Computed values

Co3Ni2Pd [C2/m, monoclinic] by r2SCAN -> density 9.68 g/cm3, signed distance to the hull of all other phases (positive above) 42 meV per atom, cohesive energy Ec 4.58 eV per atom, DOS at EF 0.73 per eV per atom
Li2RuAl [F-43m, cubic] by r2SCAN -> theoretical energy band gap 0.00 eV
NaTeOF5 [P1, triclinic] by r2SCAN -> density 3.63 g/cm3, signed distance to the hull of all other phases (positive above) 17 meV per atom, cohesive energy Ec 3.51 eV per atom
δ′-Ti2N by PBEsol -> average volume per atom 12.3 Å^3/atom [experiment: volume = 12.58 Å³/atom (diffraction)]
Sc5As4Se [R3m, rhombohedral] by r2SCAN -> magnetization M 0.00 μ_B/atom
NaCdAs7O18 [R3m, rhombohedral] by DD-RSH-CAM with spin-orbit coupling -> theoretical energy band gap 5.78 eV
Zr2Si(112) [I4/mcm, tetragonal] by r2SCAN -> surface energy γ 2.15 J/m2
Ti3Pt2CuInSn2 [Imm2, orthorhombic] by HSE06 -> theoretical energy band gap 0.70 eV
tetragonal BaO2 by r2SCAN, without spin-orbit coupling, over all directions -> electron effective mass m* 0.57 m_e
ScAlO3 perovskite [Pnma, orthorhombic] by SCAN -> average volume per atom 9.2 Å^3/atom [experiment: volume = 9.30 Å³/atom (293 K, diffraction)]
Fe2VSi [Ama2, orthorhombic], neutral Fe vacancy (Vac_Fe), Fe-rich by r2SCAN -> defect formation enthalpy ΔHf 1.07 eV
Sr3Ce4O9 [C2/m, monoclinic] by r2SCAN (remark: the magnetic order is undecided) -> max. atomic moment 0.92 μ_B, magnetization 0.09 T
NaCaHO [P4/nmm, tetragonal] by HSE06 -> theoretical energy band gap 5.34 eV
Ni4Ir2Pt4Cu18Ga4C [P2/m, monoclinic], no spin by r2SCAN+rVV10 -> theoretical energy band gap 0.00 eV
TaRh6In5 [Cmmm, orthorhombic] by PBEsol -> average volume per atom 16.1 Å^3/atom
Zr7Ni8AlAs8 [Pm, monoclinic] by r2SCAN -> density 7.85 g/cm3, signed distance to the hull of all other phases (positive above) 109 meV per atom, cohesive energy Ec 5.16 eV per atom, DOS at EF 0.48 per eV per atom
AlSbO4(210) [P-421m, tetragonal] by r2SCAN+rVV10 (remark: may be polar) -> surface energy γ 1.92 J/m2
ZrSnSe3 [R-3, rhombohedral] by rev-vdW-DF2 -> magnetization M 0.00 μ_B/atom
PrNiGe2 [Cmcm] by r2SCAN -> B0 104 GPa
Ti4Pt2CN2 [P-3m1, trigonal] by r2SCAN -> G-modulus 110 GPa, E-modulus 287 GPa
RbOs(PO4)2 [C2/m, monoclinic] by HSE06 -> theoretical energy band gap 2.46 eV
BaSnSi5N8 [Cm] by HSE06 -> average volume per atom 13.0 Å^3/atom
BaSc4Nb2Te4 [P4/mmm, tetragonal] by r2SCAN+rVV10 -> magnetization M 0.00 μ_B/atom
KCuSc2Se4 [Cmcm, orthorhombic] by HSE06 -> theoretical energy band gap 1.46 eV
CsScReIr4As2 [P4/mmm, tetragonal] by r2SCAN -> enthalpy of formation -0.45 eV per atom
ZrTaIr2SnSb(100) [P-4m2, tetragonal] by r2SCAN (remark: may be polar) -> surface energy γ 2.05 J/m2
BeAl2GeO6 [Pna21, orthorhombic] by r2SCAN -> enthalpy of formation -2.81 eV per atom
Li2Be2O3 [P43212, tetragonal] by HSE06 -> theoretical energy band gap 7.70 eV
Si4B2O11 [C2/m, monoclinic] by r2SCAN+rVV10 -> density 1.59 g/cm3, signed distance to the hull of all other phases (positive above) 97 meV per atom, cohesive energy Ec 6.54 eV per atom
Zr5Sb4 [P63/mcm] by r2SCAN -> enthalpy of formation -0.78 eV per atom
carobbiite (KF) by PBEsol -> enthalpy of formation -2.72 eV per atom [experiment: formation enthalpy = -134.46 kcal/mol (rock-salt)]
Nb3Sb2 [I4/mmm, tetragonal] by r2SCAN -> enthalpy of formation -0.21 eV per atom